Simulation summary

Calculations on P2Se5 (space group Fdd2) with GGA-PBEsol yield a volume per atom of 27.9 Å3/atom. Experiment gives P2Se5 (P21/c) a volume of 26.97 Å³/atom (295 K, diffraction).
With PBEsol+D3(BJ), we obtain for zinc-blende aluminum nitride (+1.5% uniaxial deformation along [111]) a volume per atom of 10.5 Å3/atom. As measured, unstrained AlN (P63mc) has a volume of 10.43 Å³/atom (diffraction).
With GGA-PBEsol, we obtain for Ni4MgPb (space group P-6m2, No. 187) (10 GPa) a volume per atom of 12.7 Å3/atom.
Calculations on Ba3PbTi2O9 (space group P4mm, No. 99) (15 GPa) with AM05 yield a volume per atom of 12.7 Å3/atom.
Calculations on La2YAl3O9 (space group Cmmm, No. 65) (3 GPa) with GGA-PBEsol yield a volume per atom of 10.3 Å3/atom.
Calculations on iron aluminate spinel ((001) plane strained biaxially by +2.25%) with PET-OMat-S (machine-learned potential) yield a volume per atom of 10.1 Å3/atom. As measured, unstrained FeAl2O4 (Fd-3m) has a volume of 9.69 Å³/atom (diffraction).
With MACE-MPA-0 (machine-learned potential), we obtain for rutile tin dioxide (space group P42/mnm, No. 136) (+0.8% uniaxial deformation along [001]) a volume per atom of 12.6 Å3/atom. Experiment gives unstrained SnO2 (P42/mnm) a volume of 11.92 Å³/atom (diffraction).
Calculations on Al2CS (space group R3m, No. 160) (+1% uniaxial deformation along [1-100]) with PET-OMAD-S (machine-learned potential) yield a volume per atom of 15.4 Å3/atom.
With r²SCAN, we obtain for Au (gold) (space group Fm-3m, No. 225) ((001) plane strained biaxially by -2.25%) a volume per atom of 17.4 Å3/atom. As measured, unstrained Au (Fm-3m) has a volume of 16.96 Å³/atom (diffraction).
Calculations on Ca2CdH6 (space group I4/mmm) with r²SCAN yield a volume per atom of 11.4 Å3/atom.
With PET-OMAD-S (machine-learned potential), we obtain for ordered In0.625Ga0.375N (space group P-4, No. 81) ((001) plane strained biaxially by -0.5%) a volume per atom of 13.8 Å3/atom.
Calculations on PbGe (space group F-43m, No. 216) with PET-OMat-S (machine-learned potential) yield a volume per atom of 33.5 Å3/atom.
Calculations on Be2RuPt (space group P4/mmm, No. 123) with r2SCAN+rVV10 yield a volume per atom of 10.8 Å3/atom.
Calculations on ilmenite sodium antimonate ((0001) plane strained biaxially by -1%) with GGA-PBEsol yield a volume per atom of 13.0 Å3/atom. Measurements on unstrained NaSbO3 (R-3) find a volume of 12.92 Å³/atom (diffraction).
Calculations on CrTaTe4 (space group P2/m, No. 10) with rev-vdW-DF2 yield a volume per atom of 26.6 Å3/atom.
With GFN1-xTB (tight binding), we obtain for Nb2W2S7Se (space group Pm, No. 6) (-3.6% uniaxial deformation along [100]) (remark: doubtful: this method may have relaxed the cell to another structure than the given one) a volume per atom of 16.4 Å3/atom.
Calculations on ordered AlP0.5Sb0.5 (space group P-4m2, No. 115) with PET-OMat-S (machine-learned potential) yield a volume per atom of 25.2 Å3/atom.
With GGA-PBEsol, we obtain for WZ indium arsenide a volume per atom of 28.2 Å3/atom. Measurements on InAs (F-43m) find a volume of 27.79 Å³/atom (diffraction).
With EAM (force field), we obtain for AlNi (space group R-3m, No. 166) ((0001) plane strained biaxially by +4.5%) a volume per atom of 13.0 Å3/atom. Experiment gives unstrained AlNi (Pm-3m) a volume of 11.96 Å³/atom (diffraction).
Calculations on WMoSe2Te2 (space group P3m1, No. 156) (1 GPa) with PBE+D3(BJ) yield a volume per atom of 21.5 Å3/atom.
Calculations on Nb2ZrN3 (space group I4/mmm, No. 139) with GGA-PBEsol yield a volume per atom of 10.9 Å3/atom.
Calculations on Mo4S2SeTe5 (space group Pm, No. 6) with rev-vdW-DF2 yield a volume per atom of 22.9 Å3/atom.
Calculations on Sn2CO6 (space group C2, No. 5) with GGA-PBEsol yield a volume per atom of 11.9 Å3/atom.
Calculations on wolframite-type scandium tantalate ((001) plane strained biaxially by -4.5%) with GGA-PBEsol yield a volume per atom of 10.9 Å3/atom.